Simulation summary

RuRe2O6 (Pbcn) by r²SCAN (remark: the magnetic order is undecided) -> net magnetization 0.06 μB per atom
Dy3CuSiS7 (P63) by r2SCANh (remark: 4f moments left out) -> net magnetization 0.00 μB per atom
cobalt titanium sulfide (Co3TiS5) (P-3m1) by r2SCAN+rVV10 (remark: the magnetic order is undecided) -> net magnetization 0.01 μB per atom
tantalum platinum telluride (TaPtTe3) (R-3m) by r2SCAN+rVV10 -> net magnetization 0.00 μB per atom
AlSbO3 (R-3) by r2SCAN+rVV10 -> net magnetization 0.00 μB per atom
copper tin phosphide (CuSnP) (Pnma) by HSE06+D3 -> net magnetization 0.00 μB per atom
iron palladium sulfide (Fe2PdS4) (C2/m) by r2SCAN+rVV10 -> net magnetization 0.00 μB per atom
tetragonal WSi2 (I4/mmm) by r²SCAN -> net magnetization 0.00 μB per atom
full-Heusler Co2MnAl by r²SCAN -> net magnetization 1.03 μB per atom; vs expt.: net moment = 1 μB/atom (at 4.2 K, by magnetometry, on a polycrystal)
strontium zinc titanium nitride (Sr2Zn2TiN4) (P21/c) by r²SCAN -> net magnetization 0.00 μB per atom
LiAgBeSiS4 (I-4) by r2SCANh -> net magnetization 0.00 μB per atom
InBS3 (P21/c) by r2SCAN+rVV10 -> net magnetization 0.00 μB per atom